DFT-PBEsol run on SrZn4S5 (R-3m, rhombohedral) (remark: doubtful) finished: hole mass (harmonic mean over directions) = 0.526 m_e
rSCAN run on In2GaAlO6 (P-6m2, hexagonal) finished: hole mass (harmonic mean over directions) = 1.924 m_e
DFT-PBEsol run on Hf4AuCuAl6 (C2/m, monoclinic), +1% biaxial strain parallel to (001) finished: longest distance from Al to its first shell of neighbours = 3.121 Å, strain normal to the (001) plane = -0.562 %
LDA+U run on double perovskite Ba2FeMoO6 (Fm-3m, cubic), uniaxial ε_[111] = +1.5%, ε⊥ = 0 finished: magnetic moment = 0.40 μB per atom; vs experiment: unstrained Ba2FeMoO6 (Fm-3m): saturation moment per atom 0.372 μB (polycrystal, 10 K, SQUID magnetometry)
DFT-PBEsol run on Hf2TaC3 (P-3m1, trigonal) finished: density = 13.53 g/cm³, mean distance to the nearest neighbour = 2.260 Å, lattice constant a = 3.213 Å, lattice constant c = 7.882 Å, mean distance from the Ta site to its 6 nearest neighbours = 2.239 Å
DFT-PBEsol run on Sc5InN6 (C2/m, monoclinic), -1% biaxial strain parallel to (100) finished: lattice constant a = 10.55 Å, lattice constant b = 3.155 Å, lattice constant c = 8.913 Å, density = 5.231 g/cm³, mean distance to the nearest neighbour = 2.200 Å, shortest distance from Sc to its first shell of neighbours = 2.170 Å
DFT-PBEsol run on RbZr2PCl6 (P4/mmm, tetragonal) finished: lattice constant a = 4.960 Å, lattice constant c = 10.06 Å, density = 3.433 g/cm³, mean distance to the nearest neighbour = 2.675 Å
MACE-MPA-0 (machine-learned potential) run on Pb2TaSnO6 (P4/mmm, tetragonal) finished: lowest optical phonon at the zone centre (negative if imaginary) = -98.87 cm⁻¹
DFT-PBEsol run on Ga2NAs (C2/m, monoclinic) finished: density = 5.679 g/cm³, mean distance to the nearest neighbour = 1.983 Å, lattice constant a = 12.29 Å, lattice constant b = 3.546 Å, lattice constant c = 6.223 Å, β of the conventional cell = 100.0 °
SevenNet-l3i5 (machine-learned potential) run on Sb3N5 (Cmcm, orthorhombic) finished: lowest optical phonon at the zone centre (negative if imaginary) = 94.54 cm⁻¹
DFT-PBEsol run on ordered Ge1.5Si1.5N4 (R3, rhombohedral), +2.25% biaxial strain parallel to (0001) finished: theoretical band gap = 2.20 eV
PET-MAD-S 1.6 (machine-learned potential) run on ordered PbS0.2Se0.8 (Immm, orthorhombic) finished: volume = 29.0 Å³ per atom
EAM (force field) run on NiAl7 (Cmmm, orthorhombic), under uniaxial strain of -3% in the [100] direction finished: energy relative to the unstrained cell = 3.436 meV/atom, uniaxial stress, positive in tension = -1.993 GPa
DFT-PBE run on BiRuAl2O6 (R3, rhombohedral) finished: volume = 10.8 Å³ per atom
rev-vdW-DF2 run on BN (P-6m2, hexagonal), +2% biaxial strain parallel to (0001) finished: energy relative to the unstrained cell = 22.64 meV/atom, mean in-plane stress, positive in tension = 19.62 GPa
DFT-PBEsol run on Cr3InN (Pm-3m, cubic) (remark: without LO-TO splitting) finished: highest zone-center phonon = 591 cm⁻¹